Simulation summary

1. C20H12As4S4 (C2/c): HSE06+D3(BJ) bulk modulus K 9 GPa
2. aluminium diboride (AlB2) (P6/mmm), +3% [11-20] uniaxial strain: r2SCAN meta-GGA atomic volume 8.7 Å³ per atom
3. Mg2Al (P2_1/m): HSE06 hybrid DFT formation energy per atom 0.03 eV/atom
4. Ni3Co (P6_3/mmc), biaxial ε∥ = -1.2%, (0001) plane: MS-B86bl (remark: doubtful: the cells may be in different spin or electronic states, so their differences needn't come from the stated change) magnetic moment 0.97 Bohr magnetons per atom; vs experiment: unstrained Co0.25Ni0.75 (alloy, fcc, Fm-3m): saturation moment per atom 0.876 μB (298 K)
5. MgZn5SiO8 (Immm): HSE06 hybrid DFT threshold energy for strong absorption (10 per micrometer) 5.449 eV, optical reflectivity at a wavelength of 589 nm 9.116 %, real refractive index (589 nm) 1.865, extinction coefficient at 589 nm 0.000, real refractive index (193 nm) 2.190, extinction coefficient at 193 nm 0.333
6. V2Al (I4/mcm): AM05 magnetic moment 0.00 Bohr magnetons per atom
7. CsH3Zn2S2O10 (C2/m): r2SCANh calculated direct gap Eg,dir 5.787 eV
8. Pt2Ni3IrAl6 (Amm2): PET-OMat-S (machine-learned potential) atomic volume 13.2 Å³ per atom
9. C8H8Br4 (P2_1/c), at 1 GPa: r2SCAN+D3(BJ) (remark: without LO-TO splitting) ω_max(Γ) 3130 cm-1
10. ZrVS3Se (Pm), -1.5% [010] uniaxial strain: rVV10 longest V bond length in the first coordination shell 2.523 angstrom, strain averaged over the two transverse directions 0.334 %
11. Y6Ga2O (Fm-3m): r2SCAN meta-GGA crystallographic density Dx 5.354 g/cm³, avg. NN distance rNN 2.573 angstrom, a 9.490 angstrom, mean distance between the gallium site and the 12 closest atoms 3.355 angstrom
12. BaSr2Sc2O6 (I4/mmm): DFT (PBEsol) CBM effective mass 1.07 m_0
13. distrontium stannate (Sr2SnO4) (Fddd): SG4 atomic volume 17.5 Å³ per atom
14. 1T-niobium(IV) sulfide: rev-vdW-DF2 DOS within ~0.2 eV of EF 0.573 states/eV per atom, average vF 4.608 10⁵ m/s
15. CuTa3Nb2Ru6 (P4mm): r2SCAN meta-GGA formation energy per atom -0.31 eV/atom
16. Au2CuSn (R3m): rev-vdW-DF2 DOS within ~0.2 eV of EF 0.348 states/eV per atom, average vF 9.519 10⁵ m/s
17. InI3, sheet: HLE17 valence band maximum below the vacuum level 7.93 eV
18. Rh4CoSi2 (R-3m): DFT (PBEsol) magnetic moment 0.33 Bohr magnetons per atom
19. Zr2TiBi (Cmcm): PET-MAD-S 1.6 (machine-learned potential) (remark: doubtful: it relaxed to a cell whose proportions differ from the given one's by over 8%) Voigt–Reuss–Hill shear modulus 26.58 GPa, polycrystalline Young's modulus (Hill) 71.80 GPa, νH 0.351, polycrystalline longitudinal elastic wave velocity vl 3.816 km/s, transverse wave speed cT in a polycrystalline solid 1.829 km/s, Debye temperature from elastic constants 215.5 K
20. Cd6S2SeTe3 (P3m1), biaxial ε∥ = -1.6%, (10-10) plane: HSE06 hybrid DFT unit-cell parameter c 21.43 angstrom, crystallographic density Dx 5.480 g/cm³, avg. NN distance rNN 2.649 angstrom, minimum first-shell distance around Te 2.772 angstrom, longest Te bond length in the first coordination shell 2.813 angstrom, strain component in the direction normal to (10-10) 1.610 %
21. ScO2 (C2/m): DFT (PBEsol) atomic volume 10.4 Å³ per atom
22. C18H12CuS12 (P-1), biaxial ε∥ = -0.75%, (010) plane: r2SCAN+D3(BJ) atomic volume 12.3 Å³ per atom; vs experiment: unstrained C18H12CuS12 (P-1): volume 12.90 Å³/atom (293 K, diffraction)
23. V4O9 (Pnma): DFT (PBEsol) magnetic moment 0.14 Bohr magnetons per atom
24. CsNa2P (Fm-3m): r2SCAN meta-GGA atomic volume 27.2 Å³ per atom